Calculated properties

When hexagonal tungsten molybdenum nitride W5Mo2N7 (P-6m2, no. 187) (pressurized to 2 GPa) is calculated with DFT (r2SCAN), the density of states N(E) averaged over approximately EF ± 0.4 eV is 0.511 states/eV per atom.

When Zr5CuPb3 (P63/mcm) is calculated with DFT (PBE), the density of states N(E) averaged over approximately EF ± 0.4 eV is 0.787 states/eV per atom.

When hexagonal titanium niobium aluminum carbide TiNbAlC (P-6m2, no. 187) (P-6m2 chemical order, 33% hetero-pairs) is calculated with revPBE, the density of states N(E) averaged over approximately EF ± 0.4 eV is 0.342 states/eV per atom.

When CuFeCr4S8 (F-43m) is calculated with DFT (PBE) (remark: not the ground state), the density of states N(E) averaged over approximately EF ± 0.4 eV is 0.531 states/eV per atom, the spin polarisation of the electronic states near the Fermi level is 9.40 % and the largest single-site spin moment (m_max) is 2.967 μ_B. In the lab, it shows an ordered moment of 3.06 μB (powder, for Fe, neutron diffraction).

When orthorhombic titanium molybdenum nitride Ti3Mo5N8 (Pmm2, no. 25) (under uniaxial strain of +1.5% in the [001] direction) is calculated with DFT (PBEsol), the density of states N(E) averaged over approximately EF ± 0.4 eV is 0.330 states/eV per atom.

When orthorhombic iron carbide Fe3C2 (Pnma, no. 62) is calculated with DFT (PBE), the density of states N(E) averaged over approximately EF ± 0.4 eV is 0.737 states/eV per atom, the spin polarisation of the electronic states near the Fermi level is -21.86 % and the largest single-site spin moment (m_max) is 1.731 μ_B.

When orthorhombic vanadium tantalum germanide VTaGe4 (Pmc21, no. 26) (under uniaxial strain of +1% in the [001] direction) is calculated with DFT (r2SCAN), the density of states N(E) averaged over approximately EF ± 0.4 eV is 0.532 states/eV per atom, the strain-induced change in total energy is 0.890 meV per atom and the uniaxial stress (tension positive) is 1.955 GPa.

When orthorhombic Ir3CuAl12 intermetallic (Pmm2, no. 25) (pressurized to 2.5 GPa) is calculated with DFT-LDA, the density of states N(E) averaged over approximately EF ± 0.4 eV is 0.265 states/eV per atom.

When orthorhombic ordered Hf0.25Ti0.75Si2 (Imm2, no. 44) (applied [001]–[010] shear of +3%) is calculated with DFT (PBE), the density of states N(E) averaged over approximately EF ± 0.4 eV is 0.293 states/eV per atom, the strain-induced change in total energy is 4.939 meV per atom and the shear stress component is 3.495 GPa.

When NbWV2O8 (Imm2) is calculated with DFT (PBE), the density of states N(E) averaged over approximately EF ± 0.4 eV is 0.460 states/eV per atom, the spin polarisation of the electronic states near the Fermi level is 32.75 % and the largest single-site spin moment (m_max) is 1.677 μ_B.

When monoclinic platinum nickel palladium silicide Pt4Ni4Pd3Si5 (Pm, no. 6) (applied [010]–[001] shear of +1.5%) is calculated with DFT (PBE), the density of states N(E) averaged over approximately EF ± 0.4 eV is 0.495 states/eV per atom.

When Sr2HfRuO6 (I4/m) is calculated with LAK, the density of states N(E) averaged over approximately EF ± 0.4 eV is 0.240 states/eV per atom, the spin polarisation of the electronic states near the Fermi level is -99.89 % and the largest single-site spin moment (m_max) is 1.423 μ_B.

We ran DFT (PBE) on tetragonal hafnium niobium nitride HfNb2N3 (P4/mmm, no. 123) and found that its density of states N(E) averaged over approximately EF ± 0.4 eV is 0.451 states/eV per atom.

We ran PW91 on MgBi2O5 (Cmcm) (at 9 GPa) and found that its density of states N(E) averaged over approximately EF ± 0.4 eV is 0.272 states/eV per atom.

When Co2Ni3Si10 (R-3m) (+0.5% uniaxial strain along [0001]) is calculated with DFT-LDA, the density of states N(E) averaged over approximately EF ± 0.4 eV is 0.182 states/eV per atom.

We ran PBE+D3(BJ) on trigonal ordered Zr0.5Ti0.5SeS (P3m1, no. 156) (+0.5% (0001) biaxial strain) and found that its density of states N(E) averaged over approximately EF ± 0.4 eV is 0.237 states/eV per atom, its strain-induced change in total energy is 0.374 meV per atom and its mean in-plane stress (negative in compression) is 0.642 GPa.

We ran DFT-LDA on orthorhombic AlVAs2I2 (Amm2, no. 38) (under uniaxial strain of +3% in the [100] direction) and found that its density of states N(E) averaged over approximately EF ± 0.4 eV is 0.616 states/eV per atom and its largest single-site spin moment (m_max) is 2.139 μ_B.

When monoclinic La2Cu2ZnSn intermetallic (Pc, no. 7) is calculated with DFT (PBEsol), the density of states N(E) averaged over approximately EF ± 0.4 eV is 0.739 states/eV per atom.

We ran LAK on orthorhombic cobalt nickel silicide Co3NiSi8 (Cmmm, no. 65) and found that its density of states N(E) averaged over approximately EF ± 0.4 eV is 0.248 states/eV per atom.

When hexagonal La5Pb3 intermetallic (P63/mcm, no. 193) is calculated with revPBE, the density of states N(E) averaged over approximately EF ± 0.4 eV is 1.056 states/eV per atom.

We ran DFT (r2SCAN) on orthorhombic tungsten tin sulfide WSnS4 (Imma, no. 74) (-1% (001) biaxial strain) and found that its density of states N(E) averaged over approximately EF ± 0.4 eV is 0.366 states/eV per atom.

When monoclinic Ta2W3Ge5Si5 (Cm, no. 8) (under uniaxial strain of -3.6% in the [010] direction) is calculated with DFT-LDA, the density of states N(E) averaged over approximately EF ± 0.4 eV is 0.264 states/eV per atom.

When trigonal Ge2SbGaTe5 (P3m1, no. 156) (P3m1 chemical order, 30% hetero-pairs) is calculated with DFT (PBE), the density of states N(E) averaged over approximately EF ± 0.4 eV is 0.348 states/eV per atom.

When trigonal Pb2Si4C3Ge3 (P3m1, no. 156) is calculated with DFT-LDA, the density of states N(E) averaged over approximately EF ± 0.4 eV is 0.203 states/eV per atom.